Q: What does r2SCAN give for the (10-10) surface of YPd2Al3 (space group P6/mmm)?
A: The surface energy is 1.49 J/m².

Q: What does r²SCAN, intrinsic part, bands filled at 300 K give for Pd2Se (space group Pnma)?
A: The spin Hall conductivity in r2SCAN with the spin along its own flow is 136 ħ/e S/cm and the spin Hall conductivity in r2SCAN is 570 ħ/e S/cm.

Q: What does vdW-DF-cx give for TiAl3-type TaGa3?
A: The volume is 15.5 Å³ per atom.
When it is measured, the volume is 16.05 Å³/atom (diffraction).

Q: What does PBEsol give for Mn2CuAl3 (space group Cmmm)?
A: The largest spin polarisation along any direction of a current that phonons alone scatter is 0.00 %, the size of the mean spin polarisation of a current that phonons alone scatter is 0.00 % and the phonon-limited resistivity at 300 K along the best direction is 58.40 μΩ cm.

Q: What does r2SCAN give for Ba3Pt4In4 (space group Immm)?
A: The density is 9.84 g/cm³, the energy above competing phases is -23 meV/atom, the cohesive energy is 4.33 eV/atom and the states at Fermi level is 0.37 per eV per atom.

Task: estimate the r²SCAN+rVV10 result for the (0001) face of In2Te (space group P-3m1).
Answer: surface energy 0.46 J/m²

Q: What does r2SCAN give for the (001) face of Hf2NbC3 (space group Immm)?
A: The surface energy is 1.69 J/m².

Q: What does TASK give for ZnBeTe2 (space group P-4m2)?
A: The calculated band gap is 2.63 eV.